{"compound": "cubic Rb₂AgRhF₆", "space_group": "No. 225", "method": "r2SCAN", "static dielectric constant ε0": 7.5}
{"compound": "rhombohedral Zn₅S₃SeTe", "space_group": "No. 160", "system": "(10-10)-plane biaxial strain: +3%, cell clamped out of plane", "method": "r2SCAN", "remark": "without LO-TO splitting", "highest phonon wavenumber at q = 0 (without LO–TO splitting) [1/cm]": 309}
{"compound": "hexagonal Zr₃W₃Ge₂Si", "space_group": "No. 189", "method": "rev-vdW-DF2", "N(E) within ~0.2 eV of EF [states/eV per atom]": 0.996}
{"compound": "cubic Ca₂ScRuO₆", "space_group": "No. 225", "method": "HSE06", "remark": "not the ground state", "crystallographic density Dx [g cm⁻³]": 4.389, "average nearest-neighbour interatomic distance [Å]": 2.094, "cell length a [Å]": 7.871, "average of the 12 shortest interatomic distances from the Ca site [Å]": 2.783}
{"compound": "ilmenite-type zinc metastannate", "space_group": "No. 148", "system": "under uniaxial strain of +1.2% in the [0001] direction", "method": "rigid-ion Morse (force field)", "atomic volume [Å3/atom]": 11.3}
{"compound": "geikielite (MgTiO3)", "space_group": "R-3", "method": "AM05", "enthalpy of formation [eV per atom]": -3.11, "experiment": "formation enthalpy -1570 kJ/mol (298 K, Kubaschewski's thermochemical tables)"}
{"compound": "ZrP", "space_group": "Fm-3m", "method": "PET-OMAD-S (machine-learned potential)", "atomic volume [Å3/atom]": 17.9, "experiment": "volume 18.30 Å³/atom (diffraction)"}
{"compound": "monoclinic Ca₃Al₂As₄", "space_group": "No. 15", "method": "LDA", "remark": "doubtful: it includes the strain energy of another functional's geometry", "enthalpy of formation [eV per atom]": -0.99}